compound & space group & observed & functional & modulus of rigidity [GPa] & Young modulus [GPa] \\
\hline
BaLiP & P6₃/mmc, No. 194 & - & r2SCAN+rVV10 & 32 & 77 \\
Ti2WAl & Fm-3m & - & DFT (r2SCAN) & 62 & 165 \\
SV & Pmmn, No. 59 & - & DFT (r2SCAN) & 62 & 151 \\
Cu₄I₄IrNiPt₄Te₁₁ & C2/m, No. 12 & - & r2SCAN+rVV10 & 17 & 45 \\
Nb₂O₅ & P6₄, No. 172 & Nb2O5 (P2/m): shear modulus 58.5 GPa (polycrystal, 295 K, sonic resonance), Young's modulus 154.5 GPa (polycrystal, 295 K, sonic resonance) & DFT (r2SCAN) & 28 & 63 \\
Hg2SnGeAs4 & I-4 & - & r2SCAN+rVV10 & 28 & 72 \\
AgCsLa₂Se₄ & Cmcm, No. 63 & - & DFT (r2SCAN) & 20 & 51 \\
ZrW3Zn & P4/nmm & - & DFT (r2SCAN) & 97 & 249 \\
Ca₄CsNb₅O₂₀W & P1̄, No. 2 & - & DFT (r2SCAN) & 34 & 84 \\
Cs2ZnO2 & Ibam & - & r2SCAN+rVV10 & 9 & 24 \\
AsCaO₂₀Si₃Y₇ & P1, No. 1 & - & DFT (r2SCAN) & 56 & 139 \\
ClMoSe & P1̄, No. 2 & - & r2SCAN+rVV10 & 22 & 57 \\
Al₅Au₁₆Be₁₀Cd₂Ir₁₀Pt₂ & I4/m, No. 87 & - & DFT (r2SCAN) & 58 & 158 \\
ordered Mg₀.₅Zn₀.₅O & P4/nmm, No. 129 & - & DFT (r2SCAN) & 101 & 255 \\
Be₅O₇Zn₂ & C2, No. 5 & - & DFT (r2SCAN) & 112 & 282 \\
Cl₄SSc₄Se₃ & P2/c, No. 13 & - & r2SCAN+D4 & 19 & 47 \\
C₂CaMnO₆ & R3̄, No. 148 & - & r2SCAN+U & 39 & 103 \\
TiFeCo2 & P4/mmm & - & DFT (r2SCAN) & 100 & 252 \\
Mg3Sc4O6N2 & I4/mmm & - & DFT (r2SCAN) & 132 & 318 \\
Au₂Li₇ & P3̄m1, No. 164 & - & DFT (r2SCAN) & 7 & 21 \\
WMnIr2 & Pmma & - & DFT (r2SCAN) & 125 & 323 \\
AlBe₂Ir & Fm3̄m, No. 225 & - & r2SCAN+rVV10 & 48 & 132 \\
BaO₂Zn & P3₁21, No. 152 & - & DFT (r2SCAN) & 36 & 97 \\
B2 OSr & - & OSr (cubic, Fm-3m): Young's modulus 143 GPa (polycrystal, 293 K, isotropic average from single-crystal data); OSr (rock salt, Fm-3m): shear modulus 59.1 GPa (single crystal, 298 K, Hill average from single-crystal constants, ultrasonic pulse) & DFT (r2SCAN) & 34 & 92 \\